Compound	Symmetry	System	experimental value	Theory	Result
Sc3HfO	P4/mmm	(111) surface	-	r2SCAN+rVV10	E_surf 1.6 J m-2
Ba3Al2Sn2	Immm	-	-	r2SCAN+rVV10	shear modulus μ 22 GPa; elastic modulus (E) 55 GPa
Er₂CTe	R-3m	-	-	r2SCAN+rVV10	bulk elastic modulus 100 GPa
SrPd₂Cd₉	I4₁/amd	-	-	r2SCAN, with independent particles	imaginary part of the film's refractive index at 365 nm 2.77; film refractive index at 365 nm 1.31
Sr₄PtO₆	R-3c	(11-20)-oriented surface	-	r²SCAN	E_surf 0.9 J m-2
TiGeTe₄	Cmc2₁	-	-	HSE06+D3	calculated band gap Eg 0.6 eV
Ba₂TaO₄	I4/mmm	-	-	r²SCAN	width of the transparency window above the lowest plasmon 3.04 eV; hyperbolic window width ΔE 0.43 eV; chroma C* 25; lightness L* 29; redness (a*) 25; color coordinate b* -3
Ta4SnC2	Cmcm	-	-	the Boltzmann equation for a metal (on r2SCAN's electron-phonon coupling, with PBEsol's spin-orbit correction)	conduction-electron mean free path at room temperature calculated with r2SCAN plus any correction for spin-orbit interaction 2.8 nm; resistivity due to phonon scattering at room temperature, calculated with the r2SCAN functional and any correction for spin-orbit interaction 91.73 micro-ohm cm; electrical resistivity of a square nanowire 8 nm wide at room temperature (r2SCAN, with any SOC correction) 79.5 micro-ohm cm; r2SCAN Drude scattering time τ of electrons at room temperature, including any SOC correction 7.1 fs; ratio of the resistivity along the least conductive direction to that along the most conductive 1.99; electron-phonon resistivity at room temperature along the direction of highest conductivity 64.96 micro-ohm cm
Zr4BN3	Pm-3m	-	-	isotropic Eliashberg theory in r2SCAN	isotropic Eliashberg Tc (r2SCAN) 5.3 K
CaV₃O₈	P2₁/m	-	-	r2SCAN+U	bulk elastic modulus 61 GPa
LiYMo2O8	P-1	-	volume = 13.00 Å³/atom (diffraction)	HSE	cell volume per atom 13 A^3/atom
parkerite-type Ni₃Bi₂Se₂	-	(001)-oriented surface, NSP calculation	-	r2SCAN+rVV10	E_surf 0.4 J m-2